Computed values

Al3CaFe2 [P4/mmm, No. 123] | HSE06 hybrid DFT | total magnetic moment per atom 0.85 Bohr magnetons per atom
Al2Pd2TaV [P-4m2, No. 115] | HSE06 hybrid DFT | calculated band gap 0.18 eV
AgPt2Ta [I4/mmm, No. 139], fixed HfPt2Ag cell | HSEsol | calculated band gap 0.00 eV
B4MoSi [P6/mmm, No. 191], fixed MoAlB4 cell | WC | DOS within ~0.2 eV of EF 0.497 states/eV per atom
HfIn4Ta [P4/mmm, No. 123], (001) plane strained biaxially by +1% | DFT (PBEsol) (remark: without LO-TO splitting) | maximum zone-center phonon frequency (no LO-TO splitting) 170 cm-1
AgC4N3 [Ima2] | PET-OMat-S+D3(BJ) (machine-learned potential) | heat of formation 0.42 eV atom⁻¹
Au5Mn [P-62m, No. 189], pressurized to 3 GPa | r2SCAN meta-GGA (remark: without LO-TO splitting) | maximum zone-center phonon frequency (no LO-TO splitting) 169 cm-1
Se3TeTiZr [P3m1, No. 156] | rVV10 (remark: without LO-TO splitting) | maximum zone-center phonon frequency (no LO-TO splitting) 271 cm-1
B2 AlPd [Pm-3m, No. 221], (001) plane strained biaxially by +1.2% | HISS | calculated band gap 0.00 eV
AlRbSe2 [R-3m, No. 166] | r2SCAN meta-GGA (remark: without LO-TO splitting) | maximum zone-center phonon frequency (no LO-TO splitting) 354 cm-1
BiCa2O6Sc [R3, No. 146], under +2.25% shear between [0001] and [11-20] | DFT (PBEsol) | strain energy 1.442 meV atom⁻¹ | shear stress σs 1.562 GPa
Al3Ca3CuGe2 [P-62m, No. 189] | DFT (PBEsol) | second-order elastic constant C33 134.1 GPa | second-order elastic constant C44 65.86 GPa | Poisson's ratio νH in the Hill approximation 0.177 | polycrystalline P-wave velocity 5.964 km/s | shear sound speed (polycrystalline) 3.737 km/s | Debye characteristic temperature from elastic data 452.9 K
Zn6S3Se2Te [P3m1], +1.5% biaxial strain in the (0001) plane | HSE06 hybrid DFT | calculated direct gap Eg,dir 1.320 eV | strain energy 3.983 meV atom⁻¹ | average in-plane stress (σxx + σyy)/2 (tensile > 0) 1.852 GPa
Ba3S4Sn [Pmm2, No. 25], pressurized to 4 GPa | r2SCAN meta-GGA | calculated band gap 1.13 eV
BLaN2 [R-3m, No. 166], (10-10) plane strained biaxially by -0.75% | DFT (PBEsol) | volume 16.3 A^3/atom [lab value: unstrained BLaN2 (P-1): volume = 12.64 Å³/atom (diffraction)]
GeSnTe2 [Cm, No. 8] | SevenNet-0 (machine-learned potential) | heat of formation -0.21 eV atom⁻¹
F8Pb2Sn [C2/m, No. 12] | DFT-LDA | heat of formation -2.61 eV atom⁻¹
β-hafnium molybdate | HSE06 hybrid DFT | lowest zone-centre optic mode frequency (negative when imaginary) 67.89 cm-1
GaGeKSSe3 [P1, No. 1] | r2SCAN meta-GGA | εs 7.9
Mg3Pd3Zn2 [Immm, No. 71] | r2SCAN meta-GGA | DOS within ~0.4 eV of EF 0.249 states/eV per atom
GeSc2Se6Si [R3, No. 146] | optPBE-vdW | calculated band gap 1.16 eV
Hf2PtS4Se2 [C2/m, No. 12] | HSE06+D3(BJ) | calculated direct gap Eg,dir 1.583 eV | hole eff. mass (directional harmonic avg.) 0.343 m₀
C6Hf2NbTa3 [P3m1, No. 156], fixed Ta3NbTi2C6 cell | HSE06 hybrid DFT | calculated band gap 0.00 eV
GaN6Sc2Y3 [P4/mmm, No. 123] | DFT (PBEsol) (remark: without LO-TO splitting) | maximum zone-center phonon frequency (no LO-TO splitting) 676 cm-1
ZrAgAl [P-6m2], -0.75% uniaxial strain along [0001] | MACE-MPA-0 (machine-learned potential) | strain energy 0.310 meV atom⁻¹ | applied uniaxial stress (σ > 0 for tension) -0.699 GPa
MgCu2SiSSe3 [Cm] | r2SCAN meta-GGA | lowest zone-centre optic mode frequency (negative when imaginary) 65.34 cm-1 | mean electronic dielectric constant ε∞ 6.887 | mean long-wavelength refractive index 2.624
Au2Se4SiZn [I-4, No. 82] | DFT (PBEsol) (remark: without LO-TO splitting) | maximum zone-center phonon frequency (no LO-TO splitting) 369 cm-1
aluminium selenide [I4_1md, No. 109] | r2SCAN meta-GGA | volume 27.9 A^3/atom [lab value: Al2Se3 (Cc): volume = 24.63 Å³/atom (diffraction)]
AgAsBa2 [Fm-3m, No. 225] | r2SCAN+D3(BJ) | volume 32.0 A^3/atom
FeNiS2 [P-4m2, No. 115] | r2SCAN+rVV10 | DOS within ~0.4 eV of EF 0.594 states/eV per atom | spin polarisation near the Fermi level -49.53 % | maximum site-projected spin moment 3.135 μB
Sn3Si11 [I-4m2] | DFT (PBEsol) | DOS within ~0.4 eV of EF 0.073 states/eV per atom | G_Hill 46.87 GPa | polycrystalline Young's modulus (Hill) 117.1 GPa | second-order elastic constant C11 140.8 GPa | second-order elastic constant C12 40.07 GPa | second-order elastic constant C13 53.50 GPa
infinite-layer CaCuO2, (110) biaxial strain, ε∥ = +1.6%, ε⊥ = 0 | PBEsol+DMFT | max. long-lived d moment (PM state) 0.251 μB | maximum instantaneous local moment of a d shell 0.794 μB | quasiparticle mass enhancement factor m*/mb 2.145